Calculated properties

When CaMgB2O5 (P21/c) is measured, the volume is 10.32 Å³/atom (diffraction). DFT-r2SCAN predicts that clinokurchatovite (CaMgB2O5) has a volume of 10 Å^3/atom. r²SCAN+rVV10 gives Na8As2Se [C2/m] a magnetic moment of 0.0 μB/atom. DFT-HSE06 gives CuGeAsSe [Pca21] a theoretical bandgap of 0.7 eV. DFT-r2SCAN predicts that a (13-2)-oriented surface of BaW2O6 [C2/m] has a surface energy γ of 0.7 J/m². DFT-r2SCAN gives cryolite-type Na3InF6 a theoretical bandgap of 6.2 eV. DFT-r2SCAN predicts that Ta5Mn3 [P4/mmm] has a volume of 15 Å^3/atom. DFT-r2SCAN gives LaCu3Ni4O12 [Im-3] a modulus of rigidity of 98 GPa and a Young's modulus of elasticity of 256 GPa. DFT-PBEsol predicts that a (011)-oriented surface of Zr3Cr2Ga6 [Pmmn] has a work function φ of 4.4 eV. HSE06+D3 predicts that BaCoSiO4 [P63] has a theoretical Eg (direct) of 4.53 eV, a density ρ of 4.71 g/cm3 and an energy relative to the most stable decomposition products of 29 meV/atom. r²SCAN+rVV10 gives ordered InSb0.125P0.875 [F-43m] a formation energy from the elements of -0.3 eV atom⁻¹. DFT-r2SCAN gives ErNbSi [I4/mmm] a modulus of rigidity of 40 GPa and a Young's modulus of elasticity of 108 GPa. the RPA on formation and cohesion (on r²SCAN's orbitals) gives Ruddlesden-Popper Ba2ZrO4 (remark: from hcp Zr) an energy of formation from the elements within the RPA of -3.39 eV atom⁻¹. DFT-r2SCAN predicts that the (105) surface of Ti5In4Al [P4/mmm] has a work function φ of 4.2 eV. r²SCAN+U gives LiNi2O4 [Imma] a density ρ of 4.84 g/cm3 and an energy relative to the most stable decomposition products of -8 meV/atom. the RPA on the bulk modulus (on r²SCAN's orbitals) predicts that ordered Hf0.5Zr2.5N2 [R-3m] has a bulk modulus K calculated within the RPA of 209 GPa. DFT-r2SCAN predicts that YFe2Al [P63/mmc] has a volume of 17 Å^3/atom.